DFT results

Formula & Symmetry & System & measured & Method & Remark & Result \\
\hline
SnSi11 & #8 & at 6 GPa & - & r²SCAN & - & longest distance from Sn to its first shell of neighbours 2.514 Å; change in volume -6.536 % \\
ZrSi5C6 & #156 & - & - & PET-OMat-S (machine-learned potential) & - & formation energy -0.13 eV per atom \\
MnFe3 & #10 & - & - & LDA (VWN) & - & net magnetic moment 1.70 μB per atom \\
B2 ScPt & Pm-3m & - & - & GGA-PBEsol & doubtful & density of states within about 0.2 eV of the Fermi level 0.562 states/eV per atom; mean Fermi velocity 7.914 10⁵ m/s \\
K4ZnP2 & R-3m & -0.5% biaxial strain in the (0001) plane & unstrained K4ZnP2 (R-3m): highest zone-centre phonon = 415 cm⁻¹ (powder, far-infrared absorption) & GGA-PBEsol & without LO-TO splitting & highest zone-center phonon frequency 414 cm⁻¹ \\
PbGeO2 & Cm & on the lattice of SnGeO2 & - & r²SCAN & - & mean electron effective mass 0.50 electron masses \\
ordered Hf0.25Zr0.75N & #123 & -2.4% biaxial strain in the (001) plane & - & GGA-PBE & - & density of states at the Fermi level 0.306 states/eV per atom; mean in-plane stress, positive in tension -16.41 GPa \\
AgCuAl2 & #10 & +2.4% biaxial strain in the (001) plane, other dimensions held & - & GGA-PBE & without LO-TO splitting & highest zone-center phonon frequency 304 cm⁻¹ \\
AgIn & P-6m2 & +2% biaxial strain in the (11-20) plane & - & GGA-PBEsol & - & strain normal to the (11-20) plane -3.535 % \\
calcium titanium trioxide & #99 & - & CaTiO3 (Pnma): volume = 11.17 Å³/atom (298 K, diffraction) & MACE-MPA-0 (machine-learned potential) & - & volume 13.1 Å³ per atom \\
SiTi & #225 & -1% biaxial strain in the (001) plane & - & GGA-PBE & - & volume 16.3 Å³ per atom \\
MgPbGe2N4 & #8 & at 7.5 GPa & - & PBE+D3 & - & volume 13.4 Å³ per atom \\
Ag2TaNbO6 & #146 & - & - & GGA-PBE & doubtful & mean electron effective mass 1.04 electron masses \\
BaPbO2S & P4/mmm & at 3 GPa & - & PET-OMat-S (machine-learned potential) & - & volume 19.8 Å³ per atom \\
Hg2Cd2S3Se & #156 & -0.5% biaxial strain in the (11-20) plane & - & r²SCAN & - & volume 26.5 Å³ per atom \\
SrZnS2 & R-3m & - & - & GGA-PBE & - & mean electron effective mass 0.19 electron masses \\
ordered Sn0.5Si0.5O2 & #5 & +2% uniaxial strain along [100], other dimensions held & - & GGA-PBE & - & mean distance to the nearest neighbour 1.708 Å; shortest distance from Si to its first shell of neighbours 1.622 Å; longest distance from Si to its first shell of neighbours 1.643 Å \\
AgCuCd & Imma & - & - & MACE-MPA-0 (machine-learned potential) & - & formation energy 0.06 eV per atom \\
Al4TeSe2S & P3m1 & - & - & PBE+D3 & - & formation energy -0.67 eV per atom \\
HfTa3O8 & #148 & - & - & GGA-PBEsol & - & volume 10.8 Å³ per atom \\
GeSb2S4 & - & atomically thin sheet, +0.5% biaxial strain in its plane & - & optB88-vdW & doubtful & electron affinity 5.12 eV \\
PtAgCuIn & #47 & on the lattice of PtAgCuAl & - & WC & - & computed band gap 0.00 eV \\
HgBa2CuO4 & #123 & -3% biaxial strain in the (001) plane & - & LDA & - & strain normal to the (001) plane 2.214 % \\
wurtzite GaN & P63mc & - & static permittivity = 8.9 (wurtzite) & GGA-PBE & - & static dielectric constant 10.9 \\
hcp titanium & - & +1.5% uniaxial strain along [1-100] & - & GFN1-xTB (tight binding) & - & lowest optical phonon at the zone centre (negative if imaginary) 152.1 cm⁻¹ \\
ordered In0.5Ga1.5O3 & #8 & - & - & LDA & - & formation energy -2.08 eV per atom \\
Ca4ScNbSe8 & #12 & - & - & GGA-PBE & - & formation energy -1.42 eV per atom \\
CaH4ZnO4 & - & atomically thin sheet, -0.5% biaxial strain in its plane & - & GGA-PBE & - & ionization potential 4.35 eV \\
K4PtPdC4 & #164 & - & - & WC & - & mean electron effective mass 0.32 electron masses \\
gallium monoarsenide & - & atomically thin sheet & - & GGA-PBE & - & mean distance to the nearest neighbour 2.371 Å; height between the outermost atoms 0.000 Å; lattice constant a 4.107 Å; mean distance from the As site to its 3 nearest neighbours 2.371 Å \\
SnGe & P3m1 & -1.2% biaxial strain in the (0001) plane & - & GFN1-xTB (tight binding) & - & volume 28.2 Å³ per atom \\
ordered Ta0.5Nb0.5C & #187 & - & - & r²SCAN & - & density of states within about 0.2 eV of the Fermi level 0.425 states/eV per atom; mean Fermi velocity 6.222 10⁵ m/s \\